Computed values

1. Bi1 O6 Rb1 V2 (#121): rSCAN (remark: doubtful: it includes the strain energy of another functional's geometry) formation energy -2.13 eV/atom
2. Bi1 Hf1 Zn1 (#139), +1.5% shear strain between [110] and [001]: vdW-DF density of states within about 0.2 eV of the Fermi level 0.454 states/eV per atom
3. Al2 C2 Ta1 (#71): r²SCAN-L volume 11.8 Å³/atom
4. Cu1 In2 Na1 Se2 Te2 (#5): LDA calculated band gap 0.35 eV
5. C6H8O4 (P1), at 1 GPa: PBEsol+D3(BJ) calculated smallest direct gap 3.168 eV
6. C16H10O4S10 (#2), at 1 GPa: r²SCAN+D3(BJ) longest distance from C to its first shell of neighbours 1.493 Å, change in volume -6.545 %
7. Be1 Ca1 O2 (#122), +1.5% biaxial strain in the (001) plane, other dimensions held: r²SCAN calculated smallest direct gap 5.293 eV
8. lithium tantalate (LiTaO3) (#62): GGA-PBEsol (remark: doubtful) hole mass (harmonic mean over directions) 2.512 m_e
9. In2Al2As3Sb (Fmm2): SevenNet-0 (machine-learned potential) bulk modulus 52 GPa
10. Mo1 Nb1 W5 (#8): r²SCAN lattice constant a 7.808 Å, lattice constant b 4.506 Å, lattice constant c 6.939 Å, density 16.26 g/cm³, mean distance to the nearest neighbour 2.735 Å, β of the conventional cell 112.1 °
11. Li1 Na1 S2 Zn1 (#156), +1.5% biaxial strain in the (0001) plane: BLYP+D3 volume 18.6 Å³/atom
12. ZrRuFeAl (F-43m): r²SCAN density of states within about 0.2 eV of the Fermi level 0.943 states/eV per atom, mean Fermi velocity 2.307 10⁵ m/s, spin polarisation near the Fermi level -83.15 %, elastic constant C11 107.7 GPa, elastic constant C12 120.3 GPa, elastic constant C44 8.07 GPa
13. Co2 Cu3 Ni1 Sn2 (#6), +1% uniaxial strain along [001]: GGA-PBEsol density of states within about 0.2 eV of the Fermi level 0.761 states/eV per atom, spin polarisation near the Fermi level -38.31 %, largest spin moment on one atom 1.034 μB, energy relative to the unstrained cell 0.550 meV/atom, uniaxial stress, positive in tension 1.368 GPa
14. Fr2 I3 K1 (#164), P3m1 order with 17% unlike pairs: GGA-PBEsol formation energy -1.61 eV/atom
15. Be2 Mg5 Se3 Te4 (#160): HSE density 3.876 g/cm³, mean distance to the nearest neighbour 2.528 Å, lattice constant a 4.227 Å, lattice constant c 73.67 Å, mean distance from the Be site to its 4 nearest neighbours 2.498 Å
16. UNi5 (F-43m), +2% biaxial strain in the (001) plane: r²SCAN density 11.55 g/cm³, mean distance to the nearest neighbour 2.477 Å, shortest distance from U to its first shell of neighbours 2.744 Å, longest distance from U to its first shell of neighbours 2.918 Å, strain normal to the (001) plane -2.166 %; vs observed: unstrained UNi5 (face-centered cubic, F-43m): density = 11.31 g/cm³
17. Co7 Li4 O16 (#4): HSE largest spin moment on one atom 2.980 μB
18. B3 Ta3 W1 (#160), at 3 GPa: r²SCAN density of states within about 0.2 eV of the Fermi level 0.389 states/eV per atom
19. Ag3 P1 Se4 (#31), +3% biaxial strain in the (001) plane: HSE (remark: doubtful: this method may have relaxed the cell to another structure than the given one) volume 26.2 Å³/atom
20. In3 Se1 (#139): HSEsol volume 25.4 Å³/atom
21. Cd2 Mg1 Te4 Zn1 (#111): HSEsol calculated smallest direct gap 2.005 eV, hole mass (harmonic mean over directions) 0.270 m_e
22. Y2SiCrO8 (I-4): MACE-MPA-0 (machine-learned potential) shear modulus (Hill average) 57.26 GPa, Young's modulus (Hill average) 151.5 GPa, elastic constant C11 225.8 GPa, elastic constant C12 118.8 GPa, elastic constant C13 98.99 GPa, elastic constant C33 202.8 GPa
23. Ge1 Hg3 O4 (#1), -1.5% biaxial strain in the (100) plane: r²SCAN+D3(BJ) mean electron effective mass 0.56 m_e
24. Al1 Hf3 P1 (#63): GGA-PBEsol volume 19.3 Å³/atom
25. O9 Sn1 Sr2 Zr3 (#123): GGA-PBEsol volume 14.1 Å³/atom
26. Bi1 Ga1 O2 S1 (#99): PBEsol+D3(BJ) hole mass (harmonic mean over directions) 0.633 m_e
27. Au1 Pd6 Pt1 (#123): HSE density of states within about 0.2 eV of the Fermi level 1.005 states/eV per atom
28. Ir5 Pd1 (#6), at 4 GPa: GGA-PBEsol density of states within about 0.2 eV of the Fermi level 1.298 states/eV per atom
29. In4 Ni1 Pd5 (#12): r²SCAN density 9.396 g/cm³, mean distance to the nearest neighbour 2.666 Å, lattice constant a 17.36 Å, lattice constant b 3.958 Å, lattice constant c 5.472 Å, β of the conventional cell 99.22 °
30. Ge1 Sc2 Se1 (#15): r²SCAN density of states within about 0.4 eV of the Fermi level 0.183 states/eV per atom, energy relative to the Pmmn order -10.74 meV/atom
31. B2 TiCo: EAM (force field) bulk modulus 129 GPa; vs observed: bulk modulus = 154 GPa
32. P1 Se1 U1 (#129): SevenNet-l3i5 (machine-learned potential) volume 20.8 Å³/atom; vs observed: volume = 21.30 Å³/atom (diffraction)